formula & symmetry & system & expt. & functional & remark & result \\
\hline
Al4 Cu3 Li1 O8 & C2 & - & - & HSEsol & - & calculated minimum vertical band gap 3.051 eV \\
Au1 F1 & I4/mmm & - & - & vdW-DF & - & mean density of states in a window of roughly ±0.2 eV centred on E$_{F}$ 0.961 states/eV per atom; average v$_{F}$ 1.962 10⁵ m/s \\
Ge2 N2 O1 & C2/m & - & - & MACE-MPA-0 (machine-learned potential) & - & modulus of rigidity (Hill average) 99.86 GPa; Young's modulus (Voigt–Reuss–Hill average) 250.1 GPa; energy relative to the Cmc21 phase 131.3 meV atom⁻¹ \\
Ba3 Hf2 O9 Zr1 & P4/mmm & - & - & MACE-MPA-0 (machine-learned potential) & - & elastic stiffness coefficient c$_{44}$ 85.35 GPa; VRH Poisson's ratio 0.252; polycrystalline P-wave velocity 6.156 km s⁻¹; speed of sound (shear waves, polycrystal) 3.546 km s⁻¹; Debye temperature Θ$_{D}$ from the average sound velocity 474.7 K \\
Al1 Ga1 Hf1 Mo1 O8 & Cm & +1.2% biaxial strain in the (010) plane & - & DFT (r2SCAN) & - & length of lattice vector a 12.62 Å; lattice parameter b 3.776 Å; unit cell dimension c 6.570 Å; calculated density 5.552 g/cm^3; average distance from each atom to its closest neighbor 1.854 Å; shortest bond length from Mo to its first coordination sphere 1.767 Å \\
Ca1 Cr1 O4 Pr1 & Cmc2$_{1}$ & - & - & PBE+U & - & length of lattice vector a 5.435 Å; lattice parameter b 11.99 Å; unit cell dimension c 5.614 Å \\
MgZnCl4 & - & sheet & - & DFT (r2SCAN) & - & calculated minimum vertical band gap 5.282 eV \\
N1 Zr1 & I4/mmm & at 10 GPa & N1 Zr1 (NaCl type, Fm-3m) at ambient pressure: band gap = 0 eV (a metal, no gap) & DFT (r2SCAN) & - & calculated E$_{g}$ 0.0 eV \\
Hf1 O6 Se2 & P2$_{1}$/c & - & - & DFT-PBE & - & heat of formation -1.7 eV/atom \\
Ge4 N8 Si1 Zr1 & R3m & - & - & PET-OMAD-S (machine-learned potential) & - & elastic stiffness coefficient c$_{44}$ 99.32 GPa; VRH Poisson's ratio 0.285; polycrystalline P-wave velocity 8.106 km s⁻¹; speed of sound (shear waves, polycrystal) 4.445 km s⁻¹; Debye temperature Θ$_{D}$ from the average sound velocity 677.1 K \\
Ge1 O8 Si3 & C2/m & -1% uniaxial strain along [001] & - & PET-MAD-S 1.6 (machine-learned potential) & - & E$_{strain}$ 0.724 meV atom⁻¹; axial stress under uniaxial loading (tensile positive) -2.979 GPa \\
wurtzite LiCl & - & - & LiCl (Fm-3m): Debye temperature = 420 K & DFT-PBE & - & Debye temperature Θ$_{D}$ from the average sound velocity 280.8 K \\
LaCo5 & Cccm & -2.4% uniaxial strain along [010] & unstrained LaCo5 (P6/mmm): volume = 14.96 Å³/atom (diffraction) & CHGNet 0.3.0 (machine-learned potential) & - & V/N 14 Å3/atom \\
α-FeF$_{3}$ & - & - & ordered moment = 4.45 μB (rhombohedral, for Fe, neutron diffraction) & DFT-PBEsol & - & maximum spin magnetic moment on a single atom 4.004 μ_B \\
N2 S2 Si1 V2 & P-6m2 & -2.4% biaxial strain in the (0001) plane, other dimensions held & - & DFT-PBE & - & minimum optical phonon frequency ω$_{min}$ at the Γ point (imaginary modes negative) 155.8 cm⁻¹ \\
Ge1 Se1 & P6$_{3}$/mmc & - & - & DFT (LDA) & - & mean density of states in a window of roughly ±0.4 eV centred on E$_{F}$ 0.166 states/eV per atom \\
Mo1 Nb1 S1 Se3 & P3m1 & - & - & DFT (LDA) & doubtful: it includes the strain energy of another functional's geometry & heat of formation -0.9 eV/atom \\
Au1 B2 C2 Li1 & Imm2 & - & - & DFT-PBEsol & - & calculated density 7.286 g/cm^3; average distance from each atom to its closest neighbor 1.830 Å; length of lattice vector a 2.732 Å; lattice parameter b 17.29 Å; unit cell dimension c 4.815 Å; average Au-site bond length (18 nearest neighbors) 2.744 Å \\
Co1 Ni1 Pd1 & P3m1 & - & - & EAM (force field) & - & V/N 13 Å3/atom \\
Bi2 Cd3 Cl8 S2 & C2/m & - & - & PBE+D3(BJ) & - & heat of formation -1.0 eV/atom \\
MgGeO3 & C2/m & - & MgGeO3 (R-3): highest zone-centre phonon = 722 cm⁻¹ (powder, Raman and infrared spectroscopy) & rigid-ion Morse (force field) & without LO-TO splitting & top zone-centre optical mode 886 cm⁻¹ \\
B20 CrSi & - & +1% uniaxial strain along [111] & unstrained CrSi (P213): volume = 12.33 Å³/atom (diffraction) & DFT-PBEsol & - & V/N 12 Å3/atom \\
WSSe & P-6m2 & -3% biaxial strain in the (0001) plane & - & PW91 & - & hole effective mass (harmonic mean over directions) 0.674 mₑ \\
C1 Hf1 N1 W1 & P3m1 & - & - & DFT-PBEsol & - & mean density of states in a window of roughly ±0.2 eV centred on E$_{F}$ 0.369 states/eV per atom; average v$_{F}$ 3.627 10⁵ m/s \\